Computed values

compound, symmetry, system, functional, remark, result, measured
Y4GaSi3, Cm, -, r2SCAN meta-GGA, without LO-TO splitting, highest Γ-point phonon frequency 327 1/cm, -
CaSrNF, R3m, -, DFT (PBEsol), -, volume 17.3 Å³/atom, -
ZnSiN2, R-3m, -, DFT (PBEsol), -, birefringence (n_e − n_o) 0.160, -
TiCu2Al3, Pm, -, r2SCAN meta-GGA, -, electrical resistivity at 300 K 14.1 μΩ cm, -
GdY3O4F4, Cm, -, BEEF-vdW, -, magnetic moment 0.58 μB/atom, -
Mg5CdTe6, P31m, -, DFT (PBEsol), -, average ε_∞ 5.972; direction-averaged n(0) 2.444; birefringence (n_e − n_o) 0.023, -
Na2Ga2OSe3, C2, -0.5% uniaxial strain along [010], r2SCAN meta-GGA, -, total (electronic + ionic) dielectric constant 9.8, -
HfZr4Au, P4/mmm, -, HSE06 hybrid DFT, -, elastic stiffness coefficient c33 141.3 GPa; elastic stiffness coefficient c44 70.13 GPa; Hill-averaged Poisson ratio 0.300; polycrystalline longitudinal elastic wave velocity v_l 4.292 km/s; shear sound speed (polycrystalline) 2.296 km/s; Debye temperature derived from elastic moduli 271.9 K, -
HfTiGe2O8, I-4, -, r2SCAN meta-GGA, -, calculated band gap E_g 3.03 eV, -
V3Mo2, R-3m, at 6 GPa, HSE06 hybrid DFT, -, lowest zone-center optical phonon frequency (negative if imaginary) 214.5 1/cm, -
ScNiBi, F-43m, on the lattice of YNiBi, WC, -, calculated band gap E_g 0.16 eV, -
Zr6Al2GaC3, C2/m, -, BEEF-vdW, -, formation enthalpy -0.69 eV per atom, -
NbSb, P213, -, DFT (PBEsol), -, density of states N(E) averaged over approximately E_F ± 0.2 eV 0.798 states/eV per atom, -
LuAl2Si2, P-3m1, -1.6% biaxial strain in the (0001) plane, PET-OMat-S (machine-learned potential), -, lowest zone-center optical phonon frequency (negative if imaginary) 147.5 1/cm, -
CaAg3Si2, P6/mmm, -, PET-OMat-S (machine-learned potential), -, volume 19.8 Å³/atom, -
barium zinc oxide, Cmcm, at 8 GPa, HSE06 hybrid DFT, -, crystal density 6.738 g/cm3; average nearest-neighbor distance ⟨d_NN⟩ 2.134 Å; average nearest-neighbor distance at the 7-coordinate Ba site 2.733 Å, -
ScIn2N3, P-3m1, "-2.25% biaxial strain in the (0001) plane, other dimensions held", r2SCAN meta-GGA, -, strain energy 20.99 meV/atom; average in-plane stress (tensile positive) -12.32 GPa, -
CaLuNO, Pmma, -, r²SCAN+D4, without LO-TO splitting, highest Γ-point phonon frequency 561 1/cm, -
MgRh5, P-62m, +2% biaxial strain in the (0001) plane, r2SCAN meta-GGA, -, calculated band gap E_g 0.00 eV, -
YZnGa, P6_3mc, at 12 GPa, HSE06 hybrid DFT, -, density of states N(E) averaged over approximately E_F ± 0.2 eV 0.099 states/eV per atom, -
SrZn2Bi2, P-3m1, -, HSE06 hybrid DFT, -, density of states N(E) averaged over approximately E_F ± 0.2 eV 0.039 states/eV per atom; modulus of rigidity (Hill average) 12.77 GPa; aggregate Young's modulus Y (VRH) 34.58 GPa; Hill-averaged Poisson ratio 0.354; polycrystalline longitudinal elastic wave velocity v_l 2.807 km/s; shear sound speed (polycrystalline) 1.335 km/s, -
RhPt3, Pm-3m, -, vdW-DF, -, volume 15.9 Å³/atom, -
cubic perovskite SrFeO3, Pm-3m, -, DFT (PBEsol), -, magnetic moment 0.68 μB/atom, "saturation moment per atom = 0.7 μB (in a saturating field, 4 K, pulsed-field magnetization along [111])"
rock-salt cadmium monosulfide, -, +0.5% biaxial strain in the (110) plane, HISS, without LO-TO splitting, highest Γ-point phonon frequency 128 1/cm, "CdS (F-43m): highest zone-centre phonon = 246 cm⁻¹ (film, 4.1 nm, 100 K, in situ resonant Raman)"